DFT results

Task: estimate the DFT (PBEsol) result for monoclinic ScInAlN3 (#8).
Answer: mean atomic volume 13.2 Å^3/atom

Task: estimate the SevenNet-0 (machine-learned potential) result for trigonal TiReSSe3 (#156) (remark: doubtful: it includes the strain energy of another functional's geometry).
Answer: formation energy -0.61 eV atom⁻¹

Q: What does MACE-MPA-0 (machine-learned potential) give for orthorhombic ordered LiTa0.5Nb0.5S3 (#26)?
A: The bulk modulus K is 30 GPa.

Task: estimate the GW (G0W0 from PBE) result for 1T-hafnium(IV) selenide.
Answer: calculated minimum vertical band gap 2.141 eV
As measured, it has a smallest direct gap of 2.02 eV (1T, reflectivity).

Task: estimate the r2SCAN meta-GGA result for monoclinic Ti3Nb2Cr3N8 (#6).
Answer: mean density of states in a window of roughly ±0.4 eV centred on E_F 0.322 states/eV per atom, spin polarization near the Fermi level -16.11 % and maximum site-projected spin moment 2.170 μB

Q: What does DFT-LDA give for trigonal Ga3Al3NSb5 (#156)?
A: The density is 4.968 g/cm3, the average nearest-neighbor distance is 2.451 Å, the a is 4.162 Å, the length of lattice vector c is 20.34 Å and the average distance from the N site to its 4 nearest neighbors is 2.287 Å.

Q: What does DFT (PBE) give for trigonal ordered CuGa0.5Al0.5O2 (#164)?
A: The minimum optical phonon frequency ω_min at the Γ point (imaginary modes negative) is 62.45 1/cm.

Task: estimate the PET-OMAD-S (machine-learned potential) result for orthorhombic Ti2NbTa2C5 (#44).
Answer: bulk modulus K 269 GPa